Calculated properties

Crystal, Symmetry, Case, Functional, Remark, Result, observed
tetragonal GeS2 (germanium disulfide), "P4_2/nmc, tetragonal", "Bi dopant on a S site (Bi_S), 1 out of 16", HSE06+D3(BJ), "doubtful: a missing or small moment may come from starting with too little spin, or none", calculated widest gap near the Fermi level 0.486 eV; calculated gap between filled and empty levels 0.000 eV; net spin moment of the cell 0.000 μB; largest spin moment on one atom 0.000 μB, "undoped GeS2 (amorphous): optical gap = 3.2 eV (298 K, approximate)"
trigonal InSiTe3, "P-31m, trigonal", -, TPSSh, -, calculated widest gap near the Fermi level 0.925 eV; calculated gap between filled and empty levels 0.925 eV, -
orthorhombic Ga3PSb2, "Pmm2, orthorhombic", -, r2SCAN0, -, calculated widest gap near the Fermi level 1.542 eV; calculated gap between filled and empty levels 1.542 eV, -
CaPb4S5, I4/m, "neutral Pb interstitial, 30-atom cell", r2SCAN, -, calculated widest gap near the Fermi level 0.498 eV; calculated gap between filled and empty levels 0.498 eV, -
orthorhombic Tl3FeCl5, "Fmmm, orthorhombic", "neutral vacancy on the Tl sublattice (V_Tl) (9-fold site), 36-atom supercell", MS1, doubtful, calculated widest gap near the Fermi level 0.850 eV, -
trigonal Zr2Sn3S5Se5, "P3m1, trigonal", "Cl dopant on a S site (Cl_S) (site 3 of 5), 1 out of 15", PBE0-1/3, doubtful, calculated widest gap near the Fermi level 0.939 eV; net spin moment of the cell 0.500 μB; largest spin moment on one atom 0.103 μB, -
In2Ga2PAs3, Cmm2, "Ge substituting for In, 1 in 8", HSE06, -, calculated widest gap near the Fermi level 0.624 eV; calculated gap between filled and empty levels 0.000 eV, -
ferroelectric lithium tantalate, "R3c, rhombohedral", -, LDA+U, -, calculated widest gap near the Fermi level 3.693 eV; calculated gap between filled and empty levels 3.693 eV, band gap = 4.7 eV
MgPb3SnS5, Cm, "neutral Pb interstitial, 30-atom cell", optB86b-vdW, -, calculated widest gap near the Fermi level 0.399 eV; calculated gap between filled and empty levels 0.399 eV, -
BaSrGa4O8, Imm2, -, r2SCAN0, -, calculated widest gap near the Fermi level 6.154 eV; calculated gap between filled and empty levels 6.154 eV, -
delafossite ScCuO2, "R-3m, rhombohedral", "Au dopant on a Cu site (Au_Cu), x_Au = 12.5%", HSE06, -, calculated widest gap near the Fermi level 3.497 eV; calculated gap between filled and empty levels 3.497 eV, "undoped ScCuO2 (3-layer polytype, R-3m): optical gap = 3.88 eV (powder, UV-vis absorption spectra)"
kawazulite (Bi2Te2Se), -, -, ωB97X, -, calculated widest gap near the Fermi level 4.651 eV; calculated gap between filled and empty levels 4.651 eV, "band gap = 0.3 eV (kawazulite, rhombohedral tetradymite-type, single crystal, 295 K, infrared reflectance with Kramers-Kronig analysis)"